DFT results

We ran BLYP on Zr₄Ag in No. 139 and found that its enthalpy of formation is -0.1 eV per atom.
We ran GGA-PBEsol on MoAl in Cmmm and found that its mean atomic volume is 15 Å^3/atom.
We ran GGA-PBEsol on ScInCO in No. 186 and found that its incompressibility is 149 GPa.
We ran GGA-PBEsol on Fr2TlInBr6 in Fm-3m and found that its mean atomic volume is 38 Å^3/atom.
When Cd₃ZnS₂Te₂ in No. 160 is calculated with rMS-RPBEl, the electron effective mass m* is 0.11 m_0.
We ran MACE-MPA-0 (machine-learned potential) on CuHg₂AlSe₄ in No. 121 and found that its frequency of the lowest Γ-point optical mode (negative values denote imaginary frequencies) is 28.64 cm-1.
We ran HSE06 on PdAl2 in Fm-3m and found that its mean atomic volume is 17 Å^3/atom.
When B19 MoIr is calculated with HSE06, the mean atomic volume is 14 Å^3/atom. When MoIr (Pmma) is measured, the volume is 14.64 Å³/atom (diffraction).